Simulation summary

Calculations on tetragonal HgPbSe2 (P-4m2, tetragonal) with r2SCAN+rVV10+SOC yield a volume of 33.6 Å³/atom.

With DFT-r2SCAN, we obtain for hexagonal GaGe5 (P-6m2, hexagonal) a volume of 18.6 Å³/atom.

Calculations on tetragonal LaRh2Si2N (I4/mmm, tetragonal) ((100) biaxial strain, ε = +4.5%) with HISS yield a volume of 16.2 Å³/atom.

With MACE-MPA-0+D3(BJ) (machine-learned potential), we obtain for pyrophyllite dehydroxylate (Al2Si4O11) a volume of 13.2 Å³/atom. As measured, it has a volume of 13.06 Å³/atom (diffraction).

With MACE-MPA-0 (machine-learned potential), we obtain for tetragonal KCd2InSe4 (I-42m, tetragonal) ((001) biaxial strain, ε = +1%) (remark: doubtful: it relaxed to a cell whose proportions differ from the given one's by over 8%) a volume of 32.5 Å³/atom.

Calculations on tetragonal Ag3Cu (P4/mmm, tetragonal) with MACE-MPA-0 (machine-learned potential) yield a volume of 16.5 Å³/atom.

With DFT-r2SCAN, we obtain for tetragonal MgHgSn2P4 (I-4, tetragonal) (+1.6% [001] uniaxial strain) a volume of 25.3 Å³/atom.

With SCAN, we obtain for tetragonal Be2SSe (P-4m2, tetragonal) (pressurized to 1.5 GPa) a volume of 15.5 Å³/atom.